Computed values

CsKAgInCl6 (space group P4/nmm) by HSE06@PBE => calculated minimum direct energy gap 2.230 eV
Au2PdSn (space group P-6m2) by PBEsol (remark: without LO-TO splitting) => highest optical phonon frequency at Γ 173 1/cm
K2SnCl6 (space group Fm-3m) by GW (G₀W₀@PBE) => calculated band-gap energy 4.68 eV
LuYGa2O6 (space group Imm2) by r²SCAN => density 7.594 g/cm³, mean distance to the closest neighbouring atom 2.008 Å, unit cell dimension a 5.326 Å, unit-cell edge length b 7.709 Å, unit cell dimension c 5.319 Å, average distance from the Ga site to its 6 nearest neighbors 1.972 Å
Cd3SSeTe (space group P3m1) by PBEsol => cell volume per atom 28.9 A^3/atom
MgGeN2 (space group P3m1) by HSE06 => calculated minimum direct energy gap 1.205 eV [observed: MgGeN2 (Pna21): band gap = 4.28 eV (film, optical transmittance)]
GeSi5C6 (space group P3m1), -3% biaxial strain in the (0001) plane by SevenNet-l3i5 (machine-learned potential) => lowest zone-center optical phonon frequency (negative if imaginary) 103.9 1/cm
MnP4 (space group I4/mmm), started as I4/mmm by PBEsol (remark: not the ground state) => magnetic moment 0.31 μ_B/atom
Ni3Bi2S2 (space group C2/m) by r²SCAN => density of states N(E) averaged over approximately EF ± 0.4 eV 0.342 states/eV per atom
Pb2ZrSnO6 (space group Amm2) by LAK => electron band mass 0.34 mₑ
Si5GeP8 (space group Pm), -1.5% biaxial strain in the (010) plane by PBE+D3 => density of states N(E) averaged over approximately EF ± 0.4 eV 0.119 states/eV per atom
Cu3Sn4O12 (space group Im-3) by HSE06 => calculated band-gap energy 0.00 eV
Al2PAs (space group P3m1), +3% uniaxial strain along [0001] by LDA => unit cell dimension a 3.887 Å, unit cell dimension c 19.73 Å, density 3.084 g/cm³, mean distance to the closest neighbouring atom 2.400 Å, d_min(P–first shell) 2.384 Å, longest P–neighbour distance in the first coordination sphere 2.393 Å
rock-salt CaO (space group Fm-3m) by optB88-vdW => formation energy from the elements -3.45 eV/atom [observed: formation enthalpy = -635.09 kJ/mol]
Cs4PbCTe (space group R3m) by PBE => calculated minimum direct energy gap 1.081 eV
anatase-type ZrO2 (space group I4_1/amd), on the lattice of SnO2 by PBE => lowest zone-center optical phonon frequency (negative if imaginary) 133.7 1/cm
NbCrMo (space group P3m1), on the lattice of NbWMo by revPBE => density of states N(E) averaged over approximately EF ± 0.2 eV 0.676 states/eV per atom, mean Fermi velocity ⟨vF⟩ 5.562 10⁵ m/s
VGe2Sb (space group R3m), +3.6% biaxial strain in the (0001) plane by PBEsol => cell volume per atom 20.1 A^3/atom
SeMoO6 (space group P4/mmm) by PBE => density of states N(E) averaged over approximately EF ± 0.2 eV 0.519 states/eV per atom
tetragonal YOCl (space group P4/nmm), +2.25% shear strain between [001] and [100] by PBE => strain energy Es 0.626 meV per atom, shear stress σs 0.517 GPa
AuIn5S8 (space group F-43m) by PBE (remark: doubtful) => density of states N(E) averaged over approximately EF ± 0.4 eV 0.049 states/eV per atom
Ta3Nb4N7 (space group I4/mmm), -3% biaxial strain in the (001) plane, other dimensions held by PBE => density of states N(E) averaged over approximately EF ± 0.4 eV 0.430 states/eV per atom, strain energy Es 54.00 meV per atom, mean in-plane stress σ∥ (positive = tensile) -29.00 GPa
CaMg2Sb2 (space group P-3m1), -0.5% uniaxial strain along [11-20] by PBE => lowest zone-center optical phonon frequency (negative if imaginary) 75.00 1/cm, average high-frequency dielectric constant 10.67, mean long-wavelength refractive index 3.266
SnS2, sheet, +0.75% biaxial strain in its plane by PBEsol => lowest zone-center optical phonon frequency (negative if imaginary) 192.4 1/cm